DFT results

r2SCAN+rVV10 run on H2NiO2 (space group P-3m1), sheet, 1 layer finished: hole mass (harmonic mean over directions) = 1.158 m_e, largest spin moment on one atom = 1.687 μB
GGA-PBE run on Ti3TlN (space group Pm-3m), neutral Tl vacancy, 35-atom cell finished: mean outward shift of the defect site's first shell of neighbours = -0.011 Å, largest shift of a host atom = 0.028 Å
GGA-PBEsol run on Co3Au (space group Pm-3m) finished: net moment = 1.30 μB per atom
RPBE run on orthorhombic TiGeSi(1 1 0) surface (space group F222, no. 22), 8.5 Å film finished: density of states within about 0.2 eV of the Fermi level = 0.558 states/eV per atom
HSE06@PBE run on 3C-SiC(1 1 0) surface, 6.2 Å film, hydrogen-capped finished: electron affinity = 2.35 eV
MACE-MPA-0 (machine-learned potential) run on triclinic H₂Zn₄AsPO₁₀ (space group P1, no. 1) finished: volume = 11.9 Å³ per atom
DFT-LDA run on cubic V₄Fe₄Bi₃Sb (space group P4̄3m, no. 215) (remark: doubtful: it includes the strain energy of another functional's geometry) finished: energy of mixing from VFeSb and VFeBi in the F-43m structure = 3.184 meV/atom
vdW-DF-cx run on Y2SiGeO7 (space group Cm) (remark: doubtful: it includes the strain energy of another functional's geometry) finished: energy of formation = -3.02 eV per atom
revPBE run on sphalerite-type CdSe(1 1 0) surface, 11.0 Å film finished: ionization potential = 5.60 eV [experimental value: CdSe (phase not stated): ionisation energy 6.62 eV (single crystal, (110) face, 1x1 surface)]
r²SCAN run on trigonal MoSSe (space group P3̄m1, no. 164), sheet, 2 layers finished: calculated band gap = 0.94 eV [experimental value: MoSSe (P3m1): optical gap 1.68 eV (film, 1 layer, photoluminescence)]
GGA-PBEsol run on monoclinic RhCuAl₂(0 1 0) surface (space group C2/m, no. 12), 5.7 Å film finished: density of states within about 0.2 eV of the Fermi level = 0.554 states/eV per atom
GGA-PBE run on rhombohedral CsGeBr₃ (space group R3m, no. 160), In_Ge defect, 1 in 7 (remark: doubtful: it includes the strain energy of another functional's geometry) finished: substitution energy = -0.09 eV
DFT-LDA run on rhombohedral InAlO₃ (space group R3c, no. 161), Zn_Al defect, 1 in 8 finished: calculated widest gap near the Fermi level = 2.407 eV, calculated gap between filled and empty levels = 0.000 eV
PBE+D3(BJ) run on rhombohedral Sb₂SeTe₂ (space group R3m, no. 160), sheet, 1 layer (remark: doubtful) finished: electron affinity = 4.55 eV
r²SCAN run on hexagonal Ta₃WN₄ (space group P6̄m2, no. 187), vanadium at the Ta position (site 2 of 2), 1 in 12 finished: lattice constant a = 2.918 Å, lattice constant c = 11.45 Å, mean distance from the doped site to its 6 nearest neighbours = 2.199 Å, change in volume per atom = -1.139 %
GGA-PBEsol run on triclinic NaMnO₂ (space group P1̄, no. 2), Liᵢ (q = 0) defect, 24-atom cell finished: net spin moment of the cell = 1 μB, largest spin moment on one atom = 3.957 μB
revPBE+D3(BJ) run on rhombohedral InGa₃P₄ (space group R3m, no. 160), V_In (q = 0) defect, 32-atom cell (remark: doubtful: the moment doesn't fit the electron count, so bands are partly filled on this k-mesh) finished: calculated widest gap near the Fermi level = 1.076 eV, calculated gap between filled and empty levels = 0.000 eV
GGA-PBEsol run on rock-salt LaSb (space group Fm3̄m, no. 225), Ba_La defect, 1 in 16 (remark: doubtful) finished: density of states within about 0.4 eV of the Fermi level = 0.253 states/eV per atom
GGA-PBEsol run on triclinic MgCd₂ZnTeS₃ (space group P1, no. 1) finished: mean electron mass = 0.15 electron masses
GGA-PBE run on rutile VO₂(0 0 1) surface (space group P4₂/mnm, no. 136), 4.3 Å film finished: surface energy = 1.46 J/m²
PBE+D3 run on rhombohedral Sb₂S₃ (space group R3̄m, no. 166), sheet, 2 layers finished: electron affinity = 4.94 eV
PET-OMat-S (machine-learned potential) run on trigonal Nb₄Se₇Te (space group P3m1, no. 156), Te_Se (q = 0) defect (site 2 of 7), 36-atom cell, from the pure elements (remark: doubtful: it includes the strain energy of another functional's geometry) finished: defect formation energy = 0.75 eV
r²SCAN run on rhombohedral Fe₂Co₄InAl (space group R3̄m, no. 166), Cr_Fe defect, 25% Cr finished: net spin moment of the cell = 19.09 μB, largest spin moment on one atom = 2.965 μB
MACE-MPA-0 (machine-learned potential) run on monoclinic Sc₃AlIn₂N₆ (space group C2/m, no. 12) finished: lowest optical phonon at the zone centre (negative if imaginary) = -192.9 cm⁻¹